cubic K2SiF6 in Fm-3m by DFT (LDA) → volume per atom 12.5 Å^3/atom [experimental value: volume 14.47 Å³/atom (diffraction)]
Co$_2$LiNaO$_4$ in R-3m, #166, 1/1 superlattice by DFT-r2SCAN → computed band gap E$_g$ 1.78 eV